{"formula": "Ru2Ni", "sg": "P-3m1", "xc": "PBEsol", "cell parameter a [Å]": 2.628, "unit cell dimension c [Å]": 6.299, "D_calc [g/cm3]": 11.50, "average nearest-neighbor distance ⟨dNN⟩ [Å]": 2.590, "shortest nearest-neighbor distance [Å]": 2.590}
{"formula": "Tl3SbS4", "sg": "I-43m", "xc": "PBE", "cell parameter a [Å]": 7.887, "D_calc [g/cm3]": 5.843, "average nearest-neighbor distance ⟨dNN⟩ [Å]": 2.694, "mean Tl–neighbor distance (4 nearest neighbors) [Å]": 3.221, "experimental value": "Tl3SbS4 (P1): density 6.45 g/cm³ (X-ray density, X-ray diffraction)"}
{"formula": "Al5Sb4Bi", "sg": "I-4m2", "case": "Se_{Bi}, 1 in 5", "xc": "PBE", "cell parameter a [Å]": 4.419, "unit cell dimension c [Å]": 31.34, "⟨d⟩ from the doped site to its 4 NNs [Å]": 2.634, "relative change in mean atomic volume [%]": -0.398}
{"formula": "LiFeP", "sg": "P4/nmm", "xc": "PBEsol", "cell parameter a [Å]": 3.659, "unit cell dimension c [Å]": 5.864, "experimental value": "a = 3.694, c = 6.045 Å (tetragonal Cu2Sb type, powder X-ray diffraction)"}
{"formula": "ScZnInO4", "sg": "R3m", "case": "Sn_{In}, 1 in 4", "xc": "PBEsol", "cell parameter a [Å]": 3.409, "unit cell dimension c [Å]": 26.55, "⟨d⟩ from the doped site to its 6 NNs [Å]": 2.162, "relative change in mean atomic volume [%]": 0.944}
{"formula": "alpha-Ga4GeO8", "case": "Sn_{Ga} (6-fold site), 1 in 8", "xc": "r2SCAN", "cell parameter a [Å]": 12.51, "unit cell dimension b [Å]": 3.059, "unit cell dimension c [Å]": 9.548, "⟨d⟩ from the doped site to its 6 NNs [Å]": 2.087, "relative change in mean atomic volume [%]": 5.149}
{"formula": "Cd3Hg2ZnTe6", "sg": "P3m1", "case": "In_{Hg} (site 2 of 2), 25% In", "xc": "PBE", "cell parameter a [Å]": 4.657, "unit cell dimension c [Å]": 22.92, "⟨d⟩ from the doped site to its 4 NNs [Å]": 2.953, "relative change in mean atomic volume [%]": 1.521}
{"formula": "NaCu3TiSe4", "sg": "P-43m", "case": "Mg_{Na}, 1 in 4", "xc": "PBE", "cell parameter a [Å]": 5.893, "⟨d⟩ from the doped site to its 4 NNs [Å]": 2.599, "relative change in mean atomic volume [%]": -1.208}
{"formula": "ordered Ge0.5Si0.5O2", "sg": "P-421m", "xc": "PBEsol", "cell parameter a [Å]": 4.319, "unit cell dimension c [Å]": 5.596}
{"formula": "Al7P2As2Sb3", "sg": "Cm", "case": "Ge_{As} (site 1 of 2), 1 in 6", "xc": "PBEsol", "cell parameter a [Å]": 7.110, "unit cell dimension b [Å]": 4.106, "unit cell dimension c [Å]": 23.89, "⟨d⟩ from the doped site to its 4 NNs [Å]": 2.457, "relative change in mean atomic volume [%]": 0.014}
{"formula": "alpha-beryllium sulphate", "xc": "PBEsol", "cell parameter a [Å]": 4.529, "unit cell dimension c [Å]": 6.931, "experimental value": "a = 4.49, c = 6.9 Å (diffraction)"}
{"formula": "AgPt3Au2", "sg": "C2", "case": "Li substituting for Pt (site 2 of 3), 5.56% Li", "xc": "r2SCAN", "cell parameter a [Å]": 4.922, "unit cell dimension b [Å]": 8.560, "unit cell dimension c [Å]": 4.872, "⟨d⟩ from the doped site to its 12 NNs [Å]": 2.816, "relative change in mean atomic volume [%]": -0.436}
{"formula": "ordered Cd0.5Hg0.5S0.5Te0.5", "sg": "R3m", "xc": "PBEsol", "cell parameter a [Å]": 4.371, "unit cell dimension c [Å]": 21.42, "D_calc [g/cm3]": 6.642, "average nearest-neighbor distance ⟨dNN⟩ [Å]": 2.597, "shortest nearest-neighbor distance [Å]": 2.503}
{"formula": "TiCoNiSi6", "sg": "I4mm", "xc": "PBE", "cell parameter a [Å]": 3.658, "unit cell dimension c [Å]": 19.19, "D_calc [g/cm3]": 4.319, "average nearest-neighbor distance ⟨dNN⟩ [Å]": 2.355, "shortest nearest-neighbor distance [Å]": 2.273}
{"formula": "InGaSb2", "sg": "P3m1", "case": "Sn substituting for Sb (next to 1 Ga and 3 In), 25% Sn", "xc": "PBE", "cell parameter a [Å]": 4.476, "unit cell dimension c [Å]": 7.648, "⟨d⟩ from the doped site to its 4 NNs [Å]": 2.836, "relative change in mean atomic volume [%]": -0.265}
{"formula": "GeSi2N4", "sg": "Cc", "xc": "PBE", "cell parameter a [Å]": 6.577, "unit cell dimension b [Å]": 9.393, "unit cell dimension c [Å]": 5.721}
{"formula": "ZrTiGeSi3", "sg": "C2", "xc": "r2SCAN", "cell parameter a [Å]": 5.002, "unit cell dimension b [Å]": 8.589, "unit cell dimension c [Å]": 5.064, "D_calc [g/cm3]": 5.189, "average nearest-neighbor distance ⟨dNN⟩ [Å]": 2.616, "mean Zr–neighbor distance (10 nearest neighbors) [Å]": 2.790}
{"formula": "Mo3ReS8", "sg": "Pmm2", "xc": "PBE+D3(BJ)", "cell parameter a [Å]": 3.133, "unit cell dimension b [Å]": 12.05, "unit cell dimension c [Å]": 5.452}
{"formula": "ordered Al3Si0.5Ge0.5", "sg": "P-6m2", "case": "Zn_{Ge}, 16.7% Zn", "xc": "PBE", "cell parameter a [Å]": 5.764, "unit cell dimension c [Å]": 4.625, "⟨d⟩ from the doped site to its 12 NNs [Å]": 2.844, "relative change in mean atomic volume [%]": -0.435}
{"formula": "InSnO3Br", "sg": "Pmmm", "xc": "PBEsol", "cell parameter a [Å]": 3.596, "unit cell dimension b [Å]": 4.002, "unit cell dimension c [Å]": 6.594, "D_calc [g/cm3]": 6.324, "average nearest-neighbor distance ⟨dNN⟩ [Å]": 2.116, "mean Br–neighbor distance (4 nearest neighbors) [Å]": 2.690}
{"formula": "TiNiSi2", "sg": "Pmn21", "xc": "PBE", "cell parameter a [Å]": 3.807, "unit cell dimension b [Å]": 5.524, "unit cell dimension c [Å]": 4.986, "D_calc [g/cm3]": 5.154, "average nearest-neighbor distance ⟨dNN⟩ [Å]": 2.423, "shortest nearest-neighbor distance [Å]": 2.368}
{"formula": "W3Ge2Si4", "sg": "C2/m", "xc": "LDA", "cell parameter a [Å]": 12.05, "unit cell dimension b [Å]": 4.556, "unit cell dimension c [Å]": 4.555, "D_calc [g/cm3]": 10.94, "average nearest-neighbor distance ⟨dNN⟩ [Å]": 2.594, "β angle of the conventional unit cell [degrees]": 100.9}
{"formula": "low cristobalite (silicon dioxide)", "case": "Ga_{Si}, 1 in 8", "xc": "LDA", "cell parameter a [Å]": 5.037, "unit cell dimension c [Å]": 6.900, "⟨d⟩ from the doped site to its 4 NNs [Å]": 1.803, "relative change in mean atomic volume [%]": 3.510}
{"formula": "NbWSe4", "sg": "Pmn21", "xc": "PBE+D3(BJ)", "cell parameter a [Å]": 3.309, "unit cell dimension b [Å]": 6.090, "unit cell dimension c [Å]": 12.21, "D_calc [g/cm3]": 8.000, "average nearest-neighbor distance ⟨dNN⟩ [Å]": 2.565, "mean interlayer distance [Å]": 6.104}